Calculated properties

Formula, Symmetry, Theory, Result, experiment
YGaTe₃, "Cmc2₁, orthorhombic", r2SCAN+D3(BJ), density 5.286 g/cm³; mean distance to the nearest neighbour 2.703 Å; lattice constant a 4.258 Å; lattice constant b 22.57 Å; lattice constant c 7.080 Å; mean distance from Y to its 6 nearest neighbours 3.062 Å, -
Pb2Zn2STe2Se, Pm, DFT (r2SCAN), density 6.460 g/cm³; mean distance to the nearest neighbour 2.607 Å; lattice constant a 6.928 Å; lattice constant b 4.324 Å; lattice constant c 8.288 Å; β of the conventional cell 109.3 °, -
Al₄Sb₃N, "Cm, monoclinic", DFT (r2SCAN), density 4.317 g/cm³; mean distance to the nearest neighbour 2.285 Å; lattice constant a 14.94 Å; lattice constant b 4.089 Å; lattice constant c 6.892 Å; β of the conventional cell 117.1 °, -
SrPdAs, "P6₃/mmc, hexagonal", DFT (r2SCAN), density 6.272 g/cm³; mean distance to the nearest neighbour 2.760 Å; lattice constant a 4.280 Å; lattice constant c 8.975 Å; mean distance from the Pd site to its 3 nearest neighbours 2.471 Å, "a = 4.242, c = 9.01 Å (295 K, powder XRD)"
BiGaSeTe₂, "R-3m, rhombohedral", r2SCAN+rVV10, density 6.949 g/cm³; mean distance to the nearest neighbour 2.871 Å; lattice constant a 4.108 Å; lattice constant c 60.13 Å; mean distance from the Ga site to its 6 nearest neighbours 2.810 Å, -
CaSc₂SnO₆, "R3, rhombohedral", DFT (PBEsol), density 4.646 g/cm³; mean distance to the nearest neighbour 2.071 Å; lattice constant a 5.433 Å; lattice constant c 14.46 Å; mean distance from the Sc site to its 6 nearest neighbours 2.128 Å, -
lithium metagermanate (Li₂GeO₃), "Cmc2₁, orthorhombic", DFT (r2SCAN), density 3.537 g/cm³; mean distance to the nearest neighbour 1.802 Å; lattice constant a 9.583 Å; lattice constant b 5.432 Å; lattice constant c 4.853 Å; mean distance from the Ge site to its 4 nearest neighbours 1.771 Å, "density 3.5 g/cm³ (single crystal, 293 K, ultrasonic velocity), a = 9.634, b = 5.481, c = 4.843 Å (diffraction, on the paper's own axes)"
CsZn4P2As, P4/mmm, DFT (r2SCAN), density 4.986 g/cm³; mean distance to the nearest neighbour 2.599 Å; lattice constant a 4.094 Å; lattice constant c 10.56 Å; mean distance from the Zn site to its 8 nearest neighbours 2.706 Å, -